w-boron nitride (P63mc) (+2% biaxial strain parallel to (10-10)) was studied in PET-OMat-S (machine-learned potential), where its lowest q = 0 optical phonon frequency ν_opt (minus sign if imaginary) equals 452.5 1/cm, its average lattice thermal conductivity at 300 K equals 491.4 W/m-K, its basal-plane (⊥ c) lattice thermal conductivity at T = 300 K equals 517.3 W/m-K, its c-axis component of the lattice thermal conductivity tensor at 300 K equals 439.6 W/m-K and its isotopically pure lattice thermal conductivity κ_pure at 300 K, averaged over x, y and z equals 918.8 W/m-K. Experiment gives unstrained BN (P63/mmc) a thermal conductivity of 390 W/(m K) (polycrystal, in the basal plane, 295 K, steady state). Experiment gives unstrained BN (cubic, F-43m) a thermal conductivity of 6 W/(cm K) (polycrystal). Experiment gives unstrained BN (hexagonal, P63/mmc) a thermal conductivity of 3 W/(m K) (along c, approximate value).

Within MACE-MPA-0 (machine-learned potential), TaSiN2 (P3m1) is found to have a lowest q = 0 optical phonon frequency ν_opt (minus sign if imaginary) of 158.0 1/cm.

Within PBE, alpha-tin (+1% biaxial strain parallel to (001)) is found to have a lowest q = 0 optical phonon frequency ν_opt (minus sign if imaginary) of 179.2 1/cm.

TiAgCuAl (P4mm) was studied in PBEsol, where its lowest q = 0 optical phonon frequency ν_opt (minus sign if imaginary) equals 118.8 1/cm, its phonon-limited basal-plane resistivity at 300 K equals 16.75 μΩ cm, its phonon-induced electrical resistivity in the c direction at 300 K equals 25.57 μΩ cm and its electronic mean free path ℓ at 300 K equals 6.099 nm.